Simulation summary

Task: estimate the PET-OMat-S (machine-learned potential) result for Al2SbAs (space group #115) (remark: without LO-TO splitting).
Answer: top zone-centre optical mode 349 cm-1

Task: estimate the rigid-ion Morse (force field) result for SiGeO4 (space group #109) ([001] axis strained uniaxially by -1%) (remark: without LO-TO splitting).
Answer: top zone-centre optical mode 1025 cm-1

Q: What does PET-MAD-S 1.6 (machine-learned potential) give for InGaSb2 (space group R-3m) (remark: without LO-TO splitting)?
A: The top zone-centre optical mode is 117 cm-1.

Task: estimate the PET-MAD-S 1.6 (machine-learned potential) result for SrCaPCl (space group P4/mmm) (remark: without LO-TO splitting).
Answer: top zone-centre optical mode 257 cm-1

Task: estimate the SevenNet-0 (machine-learned potential) result for Ge2SnTiO6 (space group #123) (remark: without LO-TO splitting).
Answer: top zone-centre optical mode 865 cm-1

Q: What does PET-OMAD-S (machine-learned potential) give for Nb2TiZr3N6 (space group #6) (remark: without LO-TO splitting)?
A: The top zone-centre optical mode is 611 cm-1.

Q: What does PBE+D3(BJ) give for Al4TeSe2S (space group P3m1) (-1.5% biaxial strain in the (0001) plane) (remark: without LO-TO splitting)?
A: The top zone-centre optical mode is 469 cm-1.

Task: estimate the DFT-PBE result for B2 RuZr (remark: without LO-TO splitting).
Answer: top zone-centre optical mode 182 cm-1

Task: estimate the vdW-DF-cx result for Mg2AsBr (space group #160) (6 GPa) (remark: without LO-TO splitting).
Answer: top zone-centre optical mode 365 cm-1

Task: estimate the optB88-vdW result for AlTc2 (space group #139) ([001] axis strained uniaxially by -2.25%) (remark: without LO-TO splitting).
Answer: top zone-centre optical mode 333 cm-1

Task: estimate the SevenNet-0 (machine-learned potential) result for PbLi8GeO8 (space group #38) (remark: without LO-TO splitting).
Answer: top zone-centre optical mode 660 cm-1

Q: What does PET-OMat-S (machine-learned potential) give for ZnO (space group F-43m) (+1.5% biaxial strain in the (111) plane) (remark: without LO-TO splitting)?
A: The top zone-centre optical mode is 351 cm-1.
Experimentally, ZnO (P63mc) has a highest zone-centre phonon of 552 cm⁻¹ (the silent B1 mode, at 10 K, by inelastic neutron scattering, on a single crystal).

Q: What does MACE-MPA-0 (machine-learned potential) give for In6P2NAs3 (space group #157) (remark: without LO-TO splitting)?
A: The top zone-centre optical mode is 426 cm-1.

Q: What does DFT (LDA) give for zinc-blende SiGe (space group F-43m) (at 3 GPa) (remark: without LO-TO splitting)?
A: The top zone-centre optical mode is 426 cm-1.
In experiments on Si0.5Ge0.5 (diamond-type random alloy, Fd-3m), the highest zone-centre phonon is 490 cm⁻¹ (film, 300 K, Raman scattering).

Q: What does DFT-r2SCAN give for 3C-SiC (space group #216) (+2% [001] uniaxial strain, lateral dimensions fixed) (remark: without LO-TO splitting)?
A: The top zone-centre optical mode is 782 cm-1.
Measurements on unstrained SiC (3C (zinc blende), F-43m) find a highest zone-centre phonon of 797.5 cm⁻¹ (292 K, FTIR reflectance).

Task: estimate the DFT-r2SCAN result for GaScN2 (space group #166) (remark: without LO-TO splitting).
Answer: top zone-centre optical mode 659 cm-1

Task: estimate the MACE-MPA-0 (machine-learned potential) result for AlCo2Nb (space group #123) (remark: without LO-TO splitting).
Answer: top zone-centre optical mode 318 cm-1

Q: What does PBE+D3(BJ) give for SnZnO2 (space group P4mm) (remark: without LO-TO splitting)?
A: The top zone-centre optical mode is 586 cm-1.

Q: What does MACE-MPA-0 (machine-learned potential) give for NbGe2Sb (space group #160) (remark: without LO-TO splitting)?
A: The top zone-centre optical mode is 201 cm-1.

Q: What does DFT-r2SCAN give for ZrMg (space group #187) (remark: without LO-TO splitting)?
A: The top zone-centre optical mode is 234 cm-1.

Task: estimate the SevenNet-l3i5 (machine-learned potential) result for NbTa2TiC4 (space group #8) (remark: without LO-TO splitting).
Answer: top zone-centre optical mode 688 cm-1

Task: estimate the DFT-PBEsol result for cubic PbF2 (remark: without LO-TO splitting).
Answer: top zone-centre optical mode 251 cm-1
In the lab, it shows a highest zone-centre phonon of 257 cm⁻¹ (300 K, Raman scattering).

Task: estimate the MACE-MPA-0 (machine-learned potential) result for PbHfGeSiO8 (space group #3) (remark: without LO-TO splitting).
Answer: top zone-centre optical mode 712 cm-1

Task: estimate the DFT-PBEsol result for Ta2MoCd (space group Fm-3m) (remark: without LO-TO splitting).
Answer: top zone-centre optical mode 195 cm-1